MACE-MPA-0 (machine-learned potential) gives Zn3HgS3Se [P3m1] an atomic volume of 22.7 Å³/atom.
BKS (force field) gives beta-quartz SiO2 (ε_[1-100] = +1.5%, uniaxial) an atomic volume of 13.9 Å³/atom. Measurements on unstrained SiO2 (P6222) find a volume of 13.23 Å³/atom (diffraction).
PBEsol gives Zn2Na2CSe [P4mm] (ε_[110] = +1.5%, uniaxial) an atomic volume of 17.6 Å³/atom.
PET-MAD-S 1.6 (machine-learned potential) predicts that Tl2InScF6 [Fm-3m] has an atomic volume of 18.9 Å³/atom.
PBE gives CoNiGeSi [P21/m] an atomic volume of 12.7 Å³/atom.
PET-OMat-S (machine-learned potential) gives Zn2TlNaH6 [P4/mmm] (at a pressure of 5 GPa) an atomic volume of 10.2 Å³/atom.
PBEsol predicts that WMoN2 [Pmc21] has an atomic volume of 9.9 Å³/atom.
PBEsol gives SnCd5 [R32] ((0001) biaxial strain, ε = -1%) an atomic volume of 21.6 Å³/atom.
PET-OMAD-S (machine-learned potential) gives alpha-Zn3P2 ((001) biaxial strain, ε = +1.6%) an atomic volume of 18.2 Å³/atom. Experimentally, unstrained Zn3P2 (P42/nmc) has a volume of 18.59 Å³/atom (diffraction).
PBE predicts that ZrAlB4 [Pmmm] (-1% biaxial strain in the (001) plane) has an atomic volume of 9.3 Å³/atom.
LDA predicts that CoV2S2Se2 [Cm] has an atomic volume of 14.5 Å³/atom.
PBE predicts that Zr2CoGa8 [P4/mmm] has an atomic volume of 16.8 Å³/atom.
PET-OMat-S (machine-learned potential) gives Ni2Sr3O5 [Immm] ((100) biaxial strain, ε = -1.2%) an atomic volume of 14.0 Å³/atom.
PET-OMat-S (machine-learned potential) gives PbHfSr2O6 [P4/mmm] an atomic volume of 14.9 Å³/atom.
MACE-MPA-0 (machine-learned potential) gives B2 CuTi (CsCl-type before relaxation) an atomic volume of 14.6 Å³/atom. As measured, CuTi (P4/mmm) has a volume of 14.08 Å³/atom (diffraction).
PBE predicts that filled skutterudite Os4LaAs12 has an atomic volume of 18.9 Å³/atom.
PBEsol gives PtRh [R-3m] an atomic volume of 14.3 Å³/atom.
PET-OMAD-S+D3(BJ) (machine-learned potential) predicts that W4Se7Te [P3m1] has an atomic volume of 19.3 Å³/atom.
PET-OMat-S (machine-learned potential) predicts that AlAg2Co [P3m1] has an atomic volume of 15.4 Å³/atom.
PBEsol predicts that TaVO5 [Pm] has an atomic volume of 12.3 Å³/atom. In the lab, TaVO5 (Pnma) shows a volume of 16.19 Å³/atom (diffraction).
PBEsol gives HgMg2Te3 [I-4m2] an atomic volume of 33.8 Å³/atom.
PBE predicts that MoAlC2 [R-3m] (at a pressure of 9 GPa) has an atomic volume of 9.6 Å³/atom.
AM05 predicts that CrVB7C [Pm] ((001) biaxial strain, ε = +1.5%) has an atomic volume of 7.4 Å³/atom.
rigid-ion Morse (force field) predicts that Zr2GeSiO8 [I-4] (ε_[110] = -1.2%, uniaxial) has an atomic volume of 10.2 Å³/atom.